{"compound": "BaThO3", "space_group": "Pnma", "method": "DFT (LDA)", "atomic volume [Å^3/atom]": 17.4, "experiment": "BaThO3 (Pm-3m): volume 17.98 Å³/atom (diffraction)"}
{"compound": "LaNi2Pt3", "space_group": "P6/mmm", "method": "DFT (PBE)", "atomic volume [Å^3/atom]": 17.2}
{"compound": "RaTiO3", "space_group": "P6_3mc", "method": "DFT (r2SCAN)", "atomic volume [Å^3/atom]": 15.7}
{"compound": "KHg3", "space_group": "P6_3/mmc", "method": "DFT (r2SCAN)", "atomic volume [Å^3/atom]": 29.9}
{"compound": "Y7Ir5Te8", "space_group": "Amm2", "method": "r2SCAN+rVV10", "atomic volume [Å^3/atom]": 26.5}
{"compound": "Si4BiAs5", "space_group": "P-3m1", "method": "r2SCAN+rVV10", "atomic volume [Å^3/atom]": 24.3}
{"compound": "CrAsO4", "space_group": "Cmcm", "method": "r2SCAN+U", "atomic volume [Å^3/atom]": 11.1}
{"compound": "ReCoP", "space_group": "Pnma", "method": "DFT (r2SCAN)", "atomic volume [Å^3/atom]": 11.7}
{"compound": "K2Se3", "space_group": "Cmc2_1", "method": "DFT (r2SCAN)", "atomic volume [Å^3/atom]": 31.0, "experiment": "volume 30.89 Å³/atom (diffraction)"}
{"compound": "LiAuF4", "space_group": "P-42c", "method": "DFT (r2SCAN)", "atomic volume [Å^3/atom]": 18.7, "experiment": "LiAuF4 (C2/c): volume 12.22 Å³/atom (diffraction)"}
{"compound": "TiNi2Rh", "space_group": "P4/mmm", "method": "DFT (r2SCAN)", "atomic volume [Å^3/atom]": 12.3}
{"compound": "NiAs-type RhTe", "method": "DFT (r2SCAN)", "atomic volume [Å^3/atom]": 20.0, "experiment": "volume 19.51 Å³/atom (diffraction)"}
{"compound": "SrPt2Ge2", "space_group": "I4/mmm", "method": "DFT (r2SCAN)", "atomic volume [Å^3/atom]": 20.2}
{"compound": "Zr9Ni11", "space_group": "I4/m", "method": "DFT (r2SCAN)", "atomic volume [Å^3/atom]": 15.9, "experiment": "volume 16.13 Å³/atom (diffraction)"}
{"compound": "Rb2NaAu7", "space_group": "P3m1", "method": "DFT (r2SCAN)", "atomic volume [Å^3/atom]": 25.9}
{"compound": "VBr3", "space_group": "P-1", "method": "r2SCAN+U+rVV10", "atomic volume [Å^3/atom]": 27.5}
{"compound": "Fe2CrO3F3", "space_group": "P-1", "method": "BEEF-vdW", "atomic volume [Å^3/atom]": 11.8}
{"compound": "LuRh3C", "space_group": "Pm-3m", "method": "DFT (r2SCAN)", "atomic volume [Å^3/atom]": 14.0}
{"compound": "Li5Fe2O7", "space_group": "P-1", "method": "r2SCAN+U", "atomic volume [Å^3/atom]": 8.3}
{"compound": "Sc2W3Os2Ir", "space_group": "P4/mmm", "method": "DFT (r2SCAN)", "atomic volume [Å^3/atom]": 16.0}
{"compound": "CoP2", "space_group": "P2_1/c", "method": "DFT (r2SCAN)", "atomic volume [Å^3/atom]": 12.9}
{"compound": "TiTeI", "space_group": "C2/m", "method": "hybrid DFT (HSE06)", "atomic volume [Å^3/atom]": 34.0}
{"compound": "ScPt2Cd", "space_group": "Fm-3m", "method": "DFT (r2SCAN)", "atomic volume [Å^3/atom]": 17.3}
{"compound": "KMgFe4As4", "space_group": "P4/mmm", "method": "DFT (r2SCAN)", "atomic volume [Å^3/atom]": 19.1}